DFT results

| Compound | Space group | System | Theory | Remark | Result | experiment |
|---|---|---|---|---|---|---|
| Mg$_2$GeSiN$_4$ | P2$_1$ | - | DFT-PBEsol | - | bulk modulus B$_0$ 166 GPa | - |
| InAlS$_3$ | Cm | 2D sheet, 2 layers | r²SCAN+D4 | doubtful | conduction band minimum below the vacuum level 5.38 eV | - |
| ordered GaSe$_{0.5}$S$_{0.5}$ | - | 2D sheet | revTPSS | - | conduction band minimum below the vacuum level 3.63 eV | - |
| TiO$_2$ (titanium(IV) oxide) | Pnma | (001)-oriented surface, 9.0 Å film | DFT-PBEsol | - | surface energy per unit area 0.79 J m⁻² | TiO2 (rutile, P42/mnm): mean surface energy = 2.2 J/m² (surface enthalpy) |
| WSSe | R3m | sheet, 4 layers | DFT-r2SCAN | doubtful | electron work function 3.31 eV | - |
| ordered Hf$_{0.5}$Zr$_{0.5}$O$_2$ | P2$_1$/m | (001)-oriented surface, 14.3 Å film | HSE06@PBE | doubtful: the cells may differ in a second way, such as a distortion that only some of them made, so their differences needn't come from the stated change | computed smallest direct gap 5.553 eV | - |
| 1T-PtSe2 | P-3m1 | - | DFT (LDA) | - | electronic DOS in a window of about ±0.2 eV centered on the Fermi energy 0.254 states/eV per atom | - |
| CrB (chromium monoboride) | Cmcm | (001)-oriented surface, 5.8 Å film | DFT-PBE | doubtful | electron work function 4.60 eV | CrB (Cmcm): work function = 3.02 eV (extrapolated to 0 K from linear high-temperature dependence) |
| monoclinic GeBiSbTe4 | Cm | nanosheet, 2-layer slab | DFT-r2SCAN | doubtful | IP 5.34 eV | - |
| ZrGeTe | P4/nmm | (100)-oriented surface, 3.9 Å film | DFT-PBEsol | - | electron work function 4.47 eV | - |
| LaAgCoGe$_2$ | I$\bar{4}$m2 | (100)-oriented surface, 4.2 Å film | DFT-PBEsol | - | total magnetic moment per atom 0.00 μB/atom | - |
| 1T-SnSe2 | P-3m1 | sheet, 3 layers | PBE+D3(BJ) | - | energy of cleavage 0.38 J m⁻² | - |
| Sc$_2$VN$_3$ | P$\bar{3}$m1 | (10$\bar{1}$0)-oriented surface, 5.2 Å film | RPBE | - | electron work function 2.39 eV | - |
| Pt3Au2Cu | C2/m | (100) surface, 4.2 Å film | DFT-PBE | - | electron work function 5.33 eV | - |
| CeO$_2$ (ceric oxide) | I4$_1$/amd | - | DFT-r2SCAN | - | volume per atom 18.0 A^3/atom | CeO2 (Fm-3m): volume = 13.20 Å³/atom (diffraction) |
| Ta2O5 | Pmmn | - | revPBE | - | volume per atom 14.3 A^3/atom | Ta2O5 (Pmmm): volume = 12.73 Å³/atom (diffraction) |
| LaYLuScO$_6$ | R3 | - | SevenNet-l3i5 (machine-learned potential) | - | bulk modulus B$_0$ 114 GPa | - |
| ordered WGe$_{0.5}$Si$_{1.5}$ | Amm2 | (010)-oriented surface, 4.6 Å film | DFT-PBE | - | mean nearest-neighbour distance 2.571 Å; slab thickness between the outermost nuclei 3.215 Å; shortest interatomic contact 2.535 Å | - |
| In2Al3P4As | R3m | (11-20) surface, 8.0 Å film | DFT-r2SCAN | - | computed energy gap 1.66 eV | - |
| Ag3Al4 | I4/mmm | - | r²SCAN+D3(BJ)-ATM | - | electronic DOS in a window of about ±0.4 eV centered on the Fermi energy 0.287 states/eV per atom | - |
| WGeSi | - | film with its surfaces parallel to the (010) planes, about 8 Å thick ({001} on the underlying tetragonal axes) | r²SCAN+rVV10 | - | electron work function 4.50 eV | - |
| ordered TaAs$_{0.5}$P$_{0.5}$ | Imm2 | - | DFT-PBE | without LO-TO splitting | ω$_{max}$(Γ) 376 cm^-1 | - |
| RuRhGa2 | Fm-3m | (110) surface, 10.6 Å film | WC | doubtful: it includes the strain energy of another functional's geometry | surface energy per unit area 1.85 J m⁻² | - |
| In2SeS | P63mc | - | PET-MAD-S 1.6+D3(BJ) (machine-learned potential) | - | formation enthalpy -0.71 eV per atom | - |
| CoNiSi$_4$ | R$\bar{3}$m | neutral cobalt interstitial, 24-atom cell | DFT-PBEsol | - | electronic DOS in a window of about ±0.4 eV centered on the Fermi energy 0.218 states/eV per atom | - |
| YFePt$_4$ | P$\bar{6}$m2 | - | SevenNet-0 (machine-learned potential) | - | formation enthalpy -0.59 eV per atom | - |
| Li$_4$Mg$_2$AuGa | R3m | (11$\bar{2}$0)-oriented surface, 9.2 Å film | WC | - | electron work function 3.21 eV | - |
| CoPtPdNi | P4mm | - | DFT-PBEsol | - | formation enthalpy -0.03 eV per atom | - |
| HfTiSn2S8 | P3m1 | neutral S-on-Sn antisite (site 2 of 2), 36-atom cell | DFT (LDA) | - | computed largest eigenvalue gap in the neighborhood of the Fermi level 0.344 eV; computed highest occupied to lowest unoccupied eigenvalue gap 0.344 eV | - |
| hexagonal close-packed palladium | - | (10$\bar{1}$0)-oriented surface, 18.8 Å film | revPBE | doubtful: it includes the strain energy of another functional's geometry | surface energy per unit area 1.17 J m⁻² | Pd (fcc, Fm-3m): mean surface energy = 2.1 J/m² |
| HfTaNbC$_3$ | P3m1 | - | MACE-MPA-0 (machine-learned potential) | without LO-TO splitting | ω$_{max}$(Γ) 637 cm^-1 | - |
| Y$_2$Ni$_2$Al | Immm | (100)-oriented surface, 4.1 Å film | DFT-PBEsol | - | electronic DOS in a window of about ±0.2 eV centered on the Fermi energy 1.054 states/eV per atom | - |